crystal; symmetry; system; functional; remark; result; lab value
monoclinic AuI2Tl; C2/m; -1% uniaxial strain along [001]; r²SCAN; -; "cell parameter along the b axis 6.189 Å; unit-cell parameter c 6.312 Å; D_calc 6.407 g/cm3; average distance from each atom to its closest neighbor 2.721 Å; shortest bond length from I to its first coordination sphere 2.576 Å; d_max from I to its first coordination shell 2.576 Å"; -
trigonal Ca2MnO3; P-3m1; -; r²SCAN; without LO-TO splitting; highest phonon wavenumber at q = 0 (without LO–TO splitting) 521 cm-1; -
trigonal GeIKO6; P312; -; HSE06; doubtful; hole conductivity effective mass (directional harmonic mean) 4.577 m_e; -
trigonal CGe3; P-3m1; -; LDA; -; lowest optical-branch frequency at the BZ center (negative for an imaginary mode) 51.00 cm-1; -
cubic perovskite cesium cadmium trichloride; -; +1.5% biaxial strain in the (001) plane; PBEsol+D3; -; atomic volume 28 Å^3/atom; unstrained CsCdCl3 (Pm-3m): volume 28.12 Å³/atom (diffraction)
tetragonal As4CuZr2; P-4m2; -; PBEsol; -; near-Fermi-level density of states (DOS, window half-width ≈ 0.2 eV) 0.252 states/eV per atom; -
orthorhombic Al4As2PSb; Pmm2; -; r²SCAN; -; atomic volume 24 Å^3/atom; -
tetragonal Bi2Cu2O2SSe; P4mm; -1.2% uniaxial strain along [001]; MACE-MPA-0+D3(BJ) (machine-learned potential); without LO-TO splitting; highest phonon wavenumber at q = 0 (without LO–TO splitting) 413 cm-1; -
trigonal SSeZr; P3m1; -; r2SCAN+D3(BJ); -; atomic volume 24 Å^3/atom; -
Rb3NaCuI5; Imm2; -; LDA+U; doubtful: it includes the strain energy of another functional's geometry; ΔE_mix vs. Immm Rb3Na2I5 and Immm Rb3Cu2I5 21.36 meV per atom; -
LuSc3In4; I4/mmm; -; r²SCAN; -; "near-Fermi-level density of states (DOS, window half-width ≈ 0.4 eV) 0.762 states/eV per atom; highest Γ-point phonon frequency of the simulation cell 235.5 cm-1; ΔE_mix vs. P4/mmm ScIn and P4/mmm LuIn 6.297 meV per atom"; -
GaAl5N6; P3m1; -3% uniaxial strain along [0001], other dimensions held; PBEsol; -; "strain energy 13.48 meV per atom; uniaxial stress (+ tensile, − compressive) -13.52 GPa"; -